{"compound": "MgSb2F8", "space_group": "C2/m", "system": "sheet, 1 layer", "method": "r2SCAN+D3(BJ)", "calculated Eg^dir [eV]": 6.045}
{"compound": "trigonal SrMg5P4 (11-20)", "space_group": "P-3m1", "system": "4.2 Å thick film", "method": "HSE06", "calculated Eg^dir [eV]": 2.048}
{"compound": "orthorhombic BeZn2S3 (0 1 0)", "space_group": "Imm2", "system": "5.5 Å thick film", "method": "HSE06", "calculated Eg^dir [eV]": 3.788}
{"compound": "Li2RaGeSe4", "space_group": "I-42m", "system": "(100) surface, 7.0 Å film", "method": "r²SCAN", "calculated Eg^dir [eV]": 2.436}
{"compound": "cubic potassium polonide (1 1 1)", "space_group": "Fm-3m", "system": "19.1 Å thick film", "method": "HSE06", "calculated Eg^dir [eV]": 2.348}
{"compound": "tetragonal CsBr2 (1 0 0)", "space_group": "I4/mmm", "system": "12.2 Å thick film", "method": "MS2", "calculated Eg^dir [eV]": 1.952}
{"compound": "trigonal cadmium iodide", "space_group": "P-3m1", "system": "sheet, 1L", "experiment": "CdI2 (P63mc): smallest direct gap = 3.8 eV (at an unstated temperature, by optical reflectivity, on a single crystal)", "method": "HSE06+D3", "calculated Eg^dir [eV]": 3.687}
{"compound": "triclinic Re2SSeTe2", "space_group": "P-1", "system": "sheet, 2-layer", "method": "rVV10", "calculated Eg^dir [eV]": 0.992}
{"compound": "monoclinic RbGaP (0 1 0)", "space_group": "C2/m", "system": "9.9 Å thick film", "method": "PBEsol", "calculated Eg^dir [eV]": 0.738}
{"compound": "rhombohedral Mg2Cd3S3Te2 (11-20)", "space_group": "R3m", "system": "6.4 Å thick film", "method": "sX-LDA", "calculated Eg^dir [eV]": 2.177}
{"compound": "cubic NaBaHgBi (1 1 0)", "space_group": "F-43m", "system": "14.1 Å thick film", "method": "r²SCAN", "calculated Eg^dir [eV]": 0.723}
{"compound": "Pt4S3Se5", "space_group": "Pm", "system": "sheet, 1 layer", "method": "HSE12s", "calculated Eg^dir [eV]": 2.063}
{"compound": "tetragonal AuTlS2 (1 0 0)", "space_group": "P4/mbm", "system": "14.8 Å thick film", "method": "PBEsol", "calculated Eg^dir [eV]": 0.712}
{"compound": "trigonal MgCd2Se3 (10-10)", "space_group": "P-3m1", "system": "13.7 Å thick film", "method": "r²SCAN", "calculated Eg^dir [eV]": 1.008}
{"compound": "monoclinic Sr2Bi2O2S3 (0 1 0)", "space_group": "C2/m", "system": "4.0 Å thick film", "method": "PBEsol", "calculated Eg^dir [eV]": 2.706}
{"compound": "rhombohedral SiSb2Te4", "space_group": "R-3m", "system": "sheet, 1L", "method": "r2SCAN+rVV10", "calculated Eg^dir [eV]": 0.688}
{"compound": "IrPTe", "space_group": "Pbca", "system": "(001) surface, 18.3 Å film", "method": "HSE06", "calculated Eg^dir [eV]": 1.303}
{"compound": "KNO2", "space_group": "P21/c", "system": "(010) surface, 4.8 Å film", "method": "HSEsol", "calculated Eg^dir [eV]": 4.738}
{"compound": "monoclinic TiSn4S9Se", "space_group": "Cm", "system": "sheet, 2-layer", "method": "HSE06+D3(BJ)", "remark": "doubtful: differences from other cells or methods may come from unequal k-meshes, smearings or other settings", "calculated Eg^dir [eV]": 1.545}
{"compound": "orthorhombic BaMgO2 (0 1 0)", "space_group": "Pnma", "system": "5.2 Å thick film", "method": "HISS", "calculated Eg^dir [eV]": 3.749}
{"compound": "SrNiTeO6", "space_group": "P312", "method": "HISS", "calculated Eg^dir [eV]": 4.079}
{"compound": "CuAlSe2", "space_group": "P42/m", "system": "(101) surface, 8.3 Å film", "experiment": "bulk CuAlSe2 (I-42d): band gap = 2.67 eV (direct)", "method": "r2SCAN+D3(BJ)", "calculated Eg^dir [eV]": 2.220}
{"compound": "trigonal ZrPd2O6 (11-20)", "space_group": "P-31m", "system": "10.2 Å thick film", "method": "LDA", "calculated Eg^dir [eV]": 0.273}
{"compound": "rhombohedral Ga3Al2P4Sb (11-20)", "space_group": "R3m", "system": "5.9 Å thick film", "method": "r2SCAN+SOC", "calculated Eg^dir [eV]": 0.439}
{"compound": "tetragonal SnGe2 (0 0 1)", "space_group": "I4_1/amd", "system": "9.0 Å slab, dangling bonds saturated with H", "method": "r²SCAN", "calculated Eg^dir [eV]": 0.976}
{"compound": "monoclinic Ba2HgO2Br2", "space_group": "C2/m", "method": "r²SCAN", "calculated Eg^dir [eV]": 4.265}
{"compound": "tetragonal Cs2TeCl4Br2", "space_group": "I4/mmm", "method": "PBEsol", "calculated Eg^dir [eV]": 2.523}
{"compound": "orthorhombic Pb4SnTe5 (1 0 0)", "space_group": "Immm", "system": "4.5 Å thick film", "experiment": "Pb0.8Sn0.2Te (alloy, Fm-3m): band gap = 0.21 eV (300 K, p-type, electrolyte contact, near-surface region, capacitance-voltage extrapolation)", "method": "HSE03", "calculated Eg^dir [eV]": 1.438}
{"compound": "hexagonal SrAuP (11-20)", "space_group": "P6_3/mmc", "system": "8.6 Å thick film", "method": "HSE06", "calculated Eg^dir [eV]": 1.000}
{"compound": "rhombohedral In5NP4 (11-20)", "space_group": "R3m", "system": "6.1 Å thick film", "method": "r2SCAN+D3(BJ)-ATM", "calculated Eg^dir [eV]": 1.005}
{"compound": "tetragonal Zr2N2O", "space_group": "I4/mmm", "method": "r²SCAN", "calculated Eg^dir [eV]": 2.387}
{"compound": "monoclinic PbBiO2F", "space_group": "P2_1/m", "method": "HISS", "calculated Eg^dir [eV]": 3.957}